DFT results

Crystal; Symmetry; Case; Method; Remark; Result; observed
orthorhombic InCu3BaS4; Ama2, orthorhombic; gallium incorporated on the indium sublattice (Ga_{In}), 1 in every 4 substituted; HSE06 hybrid DFT; -; "computed widest gap near the Fermi level 2.137 eV; computed gap between filled and empty levels 2.137 eV"; undoped InCu3BaS4 (Ama2): band gap = 2.02 eV (UV-vis diffuse reflectance)
tetragonal V2TaZrGe2; P4mm, tetragonal; hafnium incorporated on the zirconium sublattice (Hf_{Zr}), 1 in every 4 substituted; mBEEF; doubtful: it includes the strain energy of another functional's geometry; substitution energy 0.17 eV; -
Ir3Rh; I4/mmm; (100) surface, 9.5 Å film; HISS; -; computed band gap 0.00 eV; -
triclinic Mo3TaSe6Te2; P1, triclinic; -; HSE06+D3(BJ); -; density of states within about 0.4 eV of the Fermi level 0.274 states/eV per atom; -
hexagonal InTi4SiC2(11-20) surface; P-6m2, hexagonal; film thickness 4.6 Å; HSE06 hybrid DFT; -; work function 3.63 eV; -
Y6GeP2Se3; P-1; neutral P vacancy, 36-atom cell, from the pure elements; DFT (PBEsol); doubtful: it relaxed to a cell whose proportions differ from the given one's by over 8%; formation energy 3.93 eV; -
triclinic HPb2PF10; P-1, triclinic; antimony incorporated on the lead sublattice (Sb_{Pb}), 1 in every 4 substituted; DD-RSH-CAM; doubtful; computed widest gap near the Fermi level 4.502 eV; -
6H-barium ruthenate; P63/mmc, hexagonal; yttrium incorporated on the barium sublattice (Y_{Ba}) (site 1 of 2), 1 in every 6 substituted; DFT (PBEsol); -; substitution energy -0.84 eV; -